Simulation summary

formula, symmetry, functional, remark, volume [Å³/atom], expt.
Al4NiCoRu2, "Cmmm, orthorhombic", PET-OMat-S (machine-learned potential), -, 12.7, -
NaGe6, "Cmcm, orthorhombic", GFN1-xTB (tight binding), doubtful: it relaxed to a cell whose proportions differ from the given one's by over 8%, 22.8, -
Co2Ni, I4/mmm, DFT (PBEsol), -, 10.4, -
AgCuMgI4, "I-4, tetragonal", DFT (PBEsol), -, 33.3, -
Au2Ag7, P-31m, r2SCAN meta-GGA, -, 17.3, -
Sn4AuRb3, "Pmmn, orthorhombic", HSE06 hybrid DFT, -, 40.4, -
MoW5Ta, "Fmm2, orthorhombic", r2SCAN meta-GGA, -, 16.1, -
ordered Zr0.75Ti0.25O2, "Cmmm, orthorhombic", r2SCAN+D3(BJ)-ATM, -, 12.2, -
Li2HPS4, "P1, triclinic", SG4, -, 18.2, -
Hg4Zn5CdS6Te4, Cm, SevenNet-0 (machine-learned potential), -, 27.0, -
RhTa8, "I4/mmm, tetragonal", DFT (PBEsol), -, 17.1, -
Ga4Au4Pd3NiPt4, "I4mm, tetragonal", PET-OMat-S (machine-learned potential), -, 15.5, -
ordered WGe0.5Si1.5, "P2_1/m, monoclinic", r2SCAN+SOC, -, 13.8, -
ordered In0.5Ga0.5P, "P4/mmm, tetragonal", PET-MAD-S 1.6 (machine-learned potential), -, 18.9, -
Mg2TeCl2, "C2/m, monoclinic", MACE-MPA-0+D3(BJ) (machine-learned potential), -, 23.8, -
L12 triiron aluminide, -, r2SCAN+rVV10, -, 12.0, -
Sn3HgCd2Ag6S6Se6, "P1, triclinic", r2SCAN meta-GGA, -, 26.3, -
Cu4PtPd3, "Im-3m, cubic", PET-OMAD-S (machine-learned potential), -, 13.0, -
Al2Cu7Co, "Pm, monoclinic", EAM (force field), -, 12.7, -
BaSeS, "Cc, monoclinic", optB88-vdW, -, 32.3, -
1T-niobium diselenide, -, HSE06+D3(BJ), -, 19.9, NbSe2 (P-6m2): volume 21.56 Å³/atom (diffraction)
Te2Se, "P6_3mc, hexagonal", rVV10, -, 31.4, -
SnGaCuSiO6, "R3, rhombohedral", DFT (PBEsol), -, 10.2, -
CaZn4Al2, I4/mmm, r2SCAN+D3(BJ)-ATM, -, 16.8, -
neptunium triiodide, "Cmcm, orthorhombic", r2SCAN+D3(BJ), -, 37.9, -
CuY5Te4, "I4/m, tetragonal", r2SCAN meta-GGA, -, 28.5, -
MgYHgTl, Imm2, r2SCAN meta-GGA, -, 23.9, -
InMo3Cr2V6, "Immm, orthorhombic", SevenNet-l3i5 (machine-learned potential), -, 14.4, -
Pb5SnO8, "P2/m, monoclinic", r2SCAN meta-GGA, -, 16.5, -
BaCuSn, C2/m, DFT (PBEsol), -, 28.3, -
Pt2Ni3Co3Fe6, "Amm2, orthorhombic", DFT (PBEsol), -, 11.6, -
Pt5MnP, "P4/mmm, tetragonal", r2SCAN meta-GGA, -, 15.1, -